Simulation summary

Task: estimate the PBEsol result for cadmium sulphide (CdS) (No. 194) (+3% biaxial strain in the (11-20) plane).
Answer: calculated VBM–CBM gap 0.2 eV
Experimentally, unstrained CdS (wurtzite, P63mc) has a band gap of 2.42 eV (at Γ).

Q: What does PW91 give for InSc2N3 (No. 139)?
A: The Voigt–Reuss–Hill shear modulus is 123.4 GPa, the modulus of elasticity (Hill average) is 302.7 GPa, the single-crystal elastic constant C11 is 370.0 GPa, the single-crystal elastic constant C12 is 65.33 GPa and the single-crystal elastic constant C13 is 116.9 GPa.

Q: What does SevenNet-l3i5 (machine-learned potential) give for Ag2PdSn (Pm)?
A: The mean atomic volume is 18 Å³/atom.

Q: What does PBEsol give for La3Si2 (No. 127) (-2.4% biaxial strain in the (001) plane)?
A: The mean density of states in a window of roughly ±0.2 eV centred on E_F is 1.110 states/eV per atom.

Task: estimate the LDA result for Ge2SbGaTe5 (No. 156).
Answer: mean density of states in a window of roughly ±0.2 eV centred on E_F 0.304 states/eV per atom

Q: What does r2SCAN give for RuCoIrSi6 (P3m1) (remark: doubtful: it includes the strain energy of another functional's geometry)?
A: The E_f is -0.4 eV atom⁻¹.

Q: What does PET-MAD-S 1.6 (machine-learned potential) give for Cu2O (Pn-3m) (+1.6% biaxial strain in the (110) plane) (remark: without LO-TO splitting)?
A: The highest Γ-point phonon frequency is 661 cm^-1.
As measured, unstrained Cu2O (cuprite, Pn-3m) has a highest zone-centre phonon of 605 cm⁻¹ (single crystal, infrared reflectance with Kramers-Kronig transformation).

Q: What does GW (G0W0@PBE) give for GaAlN2 (P3m1) (-0.5% biaxial strain in the (0001) plane)?
A: The calculated E_g (direct) is 4.156 eV.

Task: estimate the PBE result for NaLi3H4 (Pmmm) (remark: doubtful).
Answer: minimum optical phonon frequency ω_min at the Γ point (imaginary modes negative) 158.8 cm^-1

Q: What does MS2 give for ZrTaGe2 (Pmm2) (at 2.5 GPa)?
A: The mean density of states in a window of roughly ±0.2 eV centred on E_F is 0.445 states/eV per atom.

Q: What does PBEsol give for Cd3GaN (Pm-3m) (on the lattice of Zn3GaN)?
A: The minimum optical phonon frequency ω_min at the Γ point (imaginary modes negative) is -68.86 cm^-1.

Q: What does rSCAN give for indium monosulfide (InS) (No. 12) (on the lattice of InSe)?
A: The CBM effective mass is 0.32 m₀.
As measured, unstrained InS (orthorhombic, Pnnm) has an electron mass of 0.4 m_e.

Task: estimate the PBE result for PbGe3 (Cmcm).
Answer: B_0 45 GPa

Task: estimate the r2SCAN result for SrInMnO4 (Pnma).
Answer: magnetic moment 0.0 μB/atom

Task: estimate the PBEsol result for Mo2C (Pbcn) (+1% biaxial strain in the (001) plane) (remark: doubtful: it includes the strain energy of another functional's geometry).
Answer: ΔE vs. the undeformed cell -0.070 meV atom⁻¹

Task: estimate the r2SCAN result for lonsdaleite germanium (+4.5% shear strain between [1-100] and [0001]).
Answer: minimum optical phonon frequency ω_min at the Γ point (imaginary modes negative) 51.49 cm^-1